Computed values

Compound	Symmetry	System	Method	Result	experiment
ordered Cd₀.₃₇₅Zn₀.₆₂₅Te	Pmm2	Bi replacing Te (Bi_{Te}) (site 5 of 6), site fraction 1/16	PET-OMat-S (machine-learned potential)	substitution energy E_sub 1.73 eV	-
Br₃CsPb	R3̄c	Ga replacing Pb (Ga_{Pb}), site fraction 1/6	r²SCAN	a-axis lattice constant 8.301 angstrom; unit cell dimension c 19.85 angstrom; ⟨dNN⟩ (dopant site, 6-fold coordination) 2.738 angstrom; lattice volume change on a per-atom basis -3.615 %	-
C40 CrSi2	P6222	-	CAM-B3LYP	computed max. energy gap near EF 4.169 eV; computed energy of the lowest unoccupied state relative to the highest occupied state 4.169 eV	band gap = 0.35 eV
AlNi₂Ti₂(100) surface	P4/mbm	d_slab = 6.7 Å	r²SCAN	mean distance to the closest neighbouring atom 2.448 angstrom; vertical distance between the film's topmost and bottommost nuclei 5.321 angstrom; min. internuclear distance 2.375 angstrom	-
CaHgSn	-	(10-10) film, about 8 Å thick, with Cd for the outermost Hg	PBEsol	WF 4.10 eV	-
Cd3PbTa4O14	R-3m	-	PBEsol	effective mass of electrons 0.72 m₀	-
MnPd₁₄W	P4/mmm	neutral Mn antisite on the Pd site (Mn_{Pd}) (site 1 of 5), 32-atom simulation cell	r²SCAN	near-Fermi-level density of states (DOS, window half-width ≈ 0.4 eV) 0.895 states/eV per atom; spin polarization around the Fermi energy -2.66 %; total magnetization of the cell 13.78 Bohr magnetons; largest single-site spin moment (m_max) 4.334 Bohr magnetons	-
Al₆CaPt₄	P6̄m2	Hg replacing Al (Hg_{Al}) (5-fold site), site fraction 1/18	r²SCAN	a-axis lattice constant 7.264 angstrom; unit cell dimension c 4.079 angstrom; ⟨dNN⟩ (dopant site, 5-fold coordination) 2.735 angstrom; lattice volume change on a per-atom basis 1.415 %	-
Al₂Ni₂Sc(100) surface	P4/nmm	d_slab = 5.7 Å	r²SCAN+rVV10	WF 4.30 eV	-
perovskite HfS₃Sr(100) surface	-	d_slab = 10.6 Å	HSE06	computed smallest valence-to-conduction band gap at the same k-point 2.534 eV	-
Ge₁₁Si	P1	neutral Ge vacancy (V_{Ge}) (site 2 of 6), 36-atom simulation cell	LDA	total magnetization of the cell 0.083 Bohr magnetons; largest single-site spin moment (m_max) 0.018 Bohr magnetons	-
As₄AuBa₂Cu₃	C222	-	HSE06	near-Fermi-level density of states (DOS, window half-width ≈ 0.4 eV) 0.286 states/eV per atom	-